{"compound": "BaVS₃", "space_group": "Pm3̄m, No. 221", "system": "at 2 GPa", "method": "mBEEF", "remark": "doubtful", "net magnetization [μ_B/atom]": 0.20}
{"compound": "ordered Cs₀.₅Rb₀.₅CaBi", "space_group": "P4mm, No. 99", "method": "HSE06", "ΔE_f [eV/atom]": -0.82}
{"compound": "SrBiFeZrO6", "space_group": "R3", "method": "TASK", "remark": "not the ground state; doubtful", "effective mass of electrons [m_e]": 3.64}
{"compound": "CsNa2Bi", "space_group": "Fm-3m", "method": "MACE-MPA-0 (machine-learned potential)", "V/N [Å³/atom]": 35.4}
{"compound": "V₆GaRh", "space_group": "Pm3̄, No. 200", "method": "r2SCAN", "V/N [Å³/atom]": 13.4}
{"compound": "Ni₃CuAl₃", "space_group": "R3m, No. 160", "method": "SevenNet-0 (machine-learned potential)", "elastic stiffness constant C44 [GPa]": 51.38, "ν_VRH": 0.357, "isotropic aggregate V_P [km/s]": 5.978, "aggregate shear-wave velocity V_S [km/s]": 2.822, "θ_D from the mean sound velocity [K]": 401.9}
{"compound": "Bi₂CN₂O₂", "space_group": "P3̄m1, No. 164", "method": "vdW-DF-C09", "ΔE_f [eV/atom]": -0.60}
{"compound": "CoCu₃Al₈", "space_group": "C222, No. 21", "method": "r2SCAN", "mass density [g cm⁻³]": 4.575, "mean distance to the closest neighbouring atom [Å]": 2.454, "cell length a [Å]": 4.749, "cell parameter along the b axis [Å]": 8.376, "cell length c [Å]": 8.494, "average distance from the Co site to its 10 nearest neighbors [Å]": 2.465}
{"compound": "Co₂NiPt₃", "space_group": "P3m1, No. 156", "method": "LDA", "computed E_g [eV]": 0.00}
{"compound": "ordered YAs₀.₅Sb₀.₅", "space_group": "P3m1, No. 156", "system": "at 3 GPa", "method": "SOGGA", "density of states within about 0.2 eV of the Fermi energy [states/eV per atom]": 0.195}
{"compound": "Cs₂LuScS₄", "space_group": "R3̄m, No. 166", "method": "SevenNet-0 (machine-learned potential)", "V/N [Å³/atom]": 27.4}
{"compound": "Ca2In", "space_group": "Cmc21", "method": "PBEsol", "energy relative to the P6̄2m phase [meV atom⁻¹]": 98.71}
{"compound": "ordered In₀.₅Al₀.₅Te", "space_group": "Cm, No. 8", "method": "sX-LDA", "computed minimum direct energy gap [eV]": 0.775}
{"compound": "ordered Sr₀.₅Ca₁.₅RuGa", "space_group": "Cm, No. 8", "system": "+2.25% shear strain between [010] and [100]", "method": "PBEsol", "density of states within about 0.4 eV of the Fermi energy [states/eV per atom]": 0.677, "strain energy E_s [meV atom⁻¹]": 0.860, "τ_shear [GPa]": 0.404}
{"compound": "Pt7Mn4", "space_group": "P-1", "method": "PBEsol", "remark": "not the ground state", "net magnetization [μ_B/atom]": 1.49}
{"compound": "Ag₁₂CuAu", "space_group": "Cmmm, No. 65", "system": "+0.5% uniaxial strain along [100]", "method": "r2SCAN", "V/N [Å³/atom]": 16.9}
{"compound": "AgCu4NiSn2", "space_group": "Pm", "system": "+1% biaxial strain in the (010) plane", "method": "PBEsol", "density of states within about 0.2 eV of the Fermi energy [states/eV per atom]": 0.391, "strain energy E_s [meV atom⁻¹]": 1.339, "mean in-plane stress σ_∥ (positive = tensile) [GPa]": 1.575}
{"compound": "C₂₆H₁₀F₄S₄", "space_group": "P2₁/c, No. 14", "system": "at 1 GPa", "method": "r2SCAN+D3(BJ)", "lowest zone-center optical phonon frequency (negative if imaginary) [cm-1]": 23.56}
{"compound": "ScAgCr₂O₈", "space_group": "I4̄m2, No. 119", "system": "at 12 GPa", "method": "PBEsol+DMFT", "computed E_g [eV]": 0.00}
{"compound": "TlCoCl₃", "space_group": "P6₃/mmc, No. 194", "system": "spins up-down-up-down", "method": "r2SCAN", "net magnetization [μ_B/atom]": 0.00}
{"compound": "PbSn₅S₆", "space_group": "C2/m, No. 12", "method": "r2SCAN", "V/N [Å³/atom]": 24.9}
{"compound": "SrNiO₃", "space_group": "Pm3̄m, No. 221", "method": "r2SCAN", "spin polarisation near the Fermi level [%]": -75.30}
{"compound": "FeTi₂Ga₂", "space_group": "P4/mbm, No. 127", "method": "r2SCAN", "remark": "doubtful", "V/N [Å³/atom]": 15.3}
{"compound": "MnIr3", "space_group": "I4/mmm", "system": "spins up-up-down", "method": "PBEsol", "density of states within about 0.4 eV of the Fermi energy [states/eV per atom]": 0.927, "spin polarisation near the Fermi level [%]": 4.75, "maximum site-projected spin moment [μB]": 2.542, "E − E(FM start) [meV per Mn atom]": -34.82}
{"compound": "trippkeite CuAs₂O₄", "system": "+0.75% biaxial strain in the (110) plane", "method": "rev-vdW-DF2", "remark": "doubtful", "directional harmonic mean hole mass ⟨1/m_h*⟩⁻¹ [m_e]": 3.027}
{"compound": "CuAlSe₂", "space_group": "R3m, No. 160", "method": "PET-OMAD-S (machine-learned potential)", "configurational energy (I4̄2d ordering taken as zero) [meV atom⁻¹]": 75.78}
{"compound": "SrFe₂Se₄", "space_group": "I4/m, No. 87", "system": "+0.8% biaxial strain in the (001) plane", "method": "PBEsol", "density of states within about 0.2 eV of the Fermi energy [states/eV per atom]": 0.706, "spin polarisation near the Fermi level [%]": -24.05, "maximum site-projected spin moment [μB]": 0.494, "strain energy E_s [meV atom⁻¹]": 0.622, "mean in-plane stress σ_∥ (positive = tensile) [GPa]": 0.657}
{"compound": "Au₂AgCu₂Zn₂", "space_group": "C2/m, No. 12", "method": "r2SCAN", "cell length a [Å]": 9.273, "cell parameter along the b axis [Å]": 3.062, "cell length c [Å]": 7.238, "mass density [g cm⁻³]": 12.30, "mean distance to the closest neighbouring atom [Å]": 2.592, "cell angle beta (conventional cell) [degrees]": 93.29}
{"compound": "C₉H₁₁ClN₂O", "space_group": "P1̄, No. 2", "system": "at 2 GPa", "method": "r2SCAN+D3(BJ)", "remark": "doubtful", "directional harmonic mean hole mass ⟨1/m_h*⟩⁻¹ [m_e]": 1.607}
{"compound": "FePt3Pd12", "space_group": "P4/mmm", "system": "at 10 GPa", "method": "PBEsol+DMFT", "max. long-lived d moment (PM state) [μB]": 3.054, "largest instantaneous d-shell magnetic moment [μB]": 3.169}
{"compound": "HfTiSnS₆", "space_group": "R3̄, No. 148", "system": "+2.25% uniaxial strain along [11-20]", "method": "B1WC", "computed minimum direct energy gap [eV]": 1.581}
{"compound": "Ti₂Se", "space_group": "P6₃/mmc, No. 194", "observed": "Ti2Se (Pnnm): volume 16.46 Å³/atom (diffraction)", "method": "HSEsol", "V/N [Å³/atom]": 16.7}